Calculated properties

At the r2SCANh level, tetragonal SrTiO3 (space group I4/mcm) shows a theoretical widest gap near the Fermi level of 3.136 eV and a theoretical gap between filled and empty levels of 3.136 eV. When it is measured, the band gap is 3.26 eV (perovskite, single crystal, 3 K, optical absorption).